First-principles data

Task: estimate the hybrid DFT (HSE06) result for ZnCd2 (Fm-3m) (remark: without LO-TO splitting).
Answer: highest optical phonon frequency at Γ 144 1/cm

Task: estimate the hybrid DFT (HSE06) result for HfPt5 (Cmmm).
Answer: enthalpy of formation -0.87 eV atom⁻¹

Task: estimate the r2SCAN+D3(BJ) result for Sb2S3 (P21/c) (-0.8% biaxial strain in the (010) plane).
Answer: cell volume per atom 25.8 Å³/atom
Experiment gives unstrained Sb2S3 (Pnma) a volume of 24.37 Å³/atom (diffraction).

Q: What does GAM give for In2Ga4NP4As (P1)?
A: The enthalpy of formation is -0.15 eV atom⁻¹.

Task: estimate the DFT (r2SCAN) result for PbCdSe2 (R-3m) (-1% uniaxial strain along [0001]).
Answer: mean strain normal to the load axis 0.341 %

Task: estimate the DFT (r2SCAN) result for InGa2Al2Sb5 (I-4m2).
Answer: hole effective mass mh* harmonically averaged over directions 0.117 m_0

Task: estimate the DFT (r2SCAN) result for CsTlCuAgBr3Cl (P1).
Answer: Ag–neighbour distance averaged over the 2 closest atoms 2.531 angstrom

Task: estimate the hybrid DFT (HSE06) result for Fr2Li3I4Br (C2/m).
Answer: theoretical band gap 4.72 eV

Q: What does AM05 give for 9R-BaSiO3 (-3% uniaxial strain along [1-100])?
A: The energy difference ΔE with respect to the unstrained lattice is 8.889 meV atom⁻¹ and the uniaxial tensile stress (negative in compression) is -8.144 GPa.

Task: estimate the DFT (r2SCAN) result for AuSnSb2 (Cmmm).
Answer: minimum optical phonon frequency ω_min at the Γ point (imaginary modes negative) 25.92 1/cm

Task: estimate the sX-LDA result for Al6PSb5 (P3m1).
Answer: theoretical band gap 0.37 eV

Task: estimate the MGGAC result for Ga2ScAsS3 (Cm).
Answer: theoretical band gap 1.71 eV